When BeGa₂SiN₄ in I4̄2m, tetragonal is calculated with PET-OMAD-S (machine-learned potential) (remark: without LO-TO splitting), the top optical phonon is 771 cm-1.

We ran PBEsol on Zr5Mo in C2/m (remark: without LO-TO splitting) and found that its top optical phonon is 197 cm-1.

We ran MACE-MPA-0 (machine-learned potential) on ordered Cd₀.₄Hg₀.₆Se in R3m, rhombohedral (remark: without LO-TO splitting) and found that its top optical phonon is 172 cm-1.

When beta-tin (under uniaxial strain of -3.6% in the [100] direction, other dimensions fixed) is calculated with r²SCAN (remark: without LO-TO splitting), the top optical phonon is 141 cm-1. Experiment gives unstrained Sn (beta-Sn, body-centred tetragonal, I41/amd) a highest zone-centre phonon of 125.1 cm⁻¹ (300 K, Raman scattering).

We ran PET-MAD-S 1.6 (machine-learned potential) on PbGe3C2 in P3m1 (at 5 GPa) (remark: without LO-TO splitting) and found that its top optical phonon is 716 cm-1.

We ran r²SCAN on In₇N₃As₃Sb in Imm2, orthorhombic (remark: without LO-TO splitting) and found that its top optical phonon is 482 cm-1.

When BaCaCuIn in R3m, rhombohedral is calculated with PBEsol (remark: without LO-TO splitting), the top optical phonon is 168 cm-1.

When TlSbF4 in C2 (-1% biaxial strain in the (001) plane) is calculated with MACE-MPA-0 (machine-learned potential) (remark: without LO-TO splitting), the top optical phonon is 484 cm-1.

When AlB₃N₄ in P4̄m2, tetragonal is calculated with PBEsol (remark: without LO-TO splitting), the top optical phonon is 1161 cm-1.

We ran PBEsol on BaCu2In in R-3m (remark: without LO-TO splitting) and found that its top optical phonon is 200 cm-1.

We ran SevenNet-l3i5 (machine-learned potential) on anti-NiAs-type niobium nitride (remark: without LO-TO splitting) and found that its top optical phonon is 632 cm-1.

When Mg₂BeSe₃ in Cc, monoclinic is calculated with r²SCAN (remark: without LO-TO splitting), the top optical phonon is 463 cm-1.